Simulation summary

DFT-PBEsol gives the tetragonal Rb2UO4 (100) surface [I4/mmm] (4.3 Å thick film) a specific surface energy of 0.5 J/m2. DSH predicts that β-MgMoO4 [C2/m] has a calculated largest spacing between adjacent energy levels near the Fermi level of 7.338 eV and a calculated HOMO-LUMO gap of 7.338 eV. In experiments on MgMoO4 (C2/m), the optical gap is 4.97 eV (the energy at which the edge's Urbach tails converge, from 100 to 500 K, by optical absorption, on a single crystal).